Calculated properties

We ran DFT-HSE06 on Pb2AgBS4 (space group Amm2) and found that its calculated band gap E_g is 1.9 eV.
We ran DFT-r2SCAN on Pt6WMg (space group Fm-3m) and found that its bulk elastic modulus is 261 GPa.
We ran r2SCAN+U on FeMn2Cl6 (space group Pbcn) and found that its cell volume per atom is 22 Å³/atom.
When BiPbO2Br (space group Cmcm) is calculated with r2SCAN+rVV10, the E_f is -1.4 eV/atom.
When Hf4LuO3 (space group R-3m) is calculated with DFT-HSE06, the net magnetic moment μ is 0.0 Bohr magnetons per atom.
When Cs3PaO4 (space group I-4m2) is calculated with DFT-HSE06, the calculated lowest direct bandgap is 2.87 eV.
We ran PBEsol+DMFT at 600 K with a fixed double counting on Ti2Fe4SnSb (space group R-3m) (double counting: fixed, kelvin: 600) and found that its relative DMFT spectral weight of the magnetic ions at the poorer gap edge (taken as 0 for no gap or a gap set by a wide band) is 0.0 %.
When RbDyZnTe3 (space group Cmcm) is calculated with DFT-r2SCAN, the theoretical density is 5.51 g/cm³ and the energy relative to competing phases is -3 meV/atom.
When SnPtI6 (space group R3) is calculated with vdW-DF2, the calculated lowest direct bandgap is 0.71 eV.
When Ta2BiBaN5 (space group Amm2) is calculated with DFT-r2SCAN, the cell volume per atom is 15 Å³/atom.
We ran GW (G₀W₀@r2SCAN) on PdPbF4 (space group I4/mcm) (start: r²SCAN) and found that its calculated band gap E_g is 3.9 eV.
Measurements on In2CaS4 (Fd-3m) find a volume of 22.33 Å³/atom (diffraction). We ran DFT-r2SCAN on In2CaS4 (space group R-3m) and found that its cell volume per atom is 26 Å³/atom.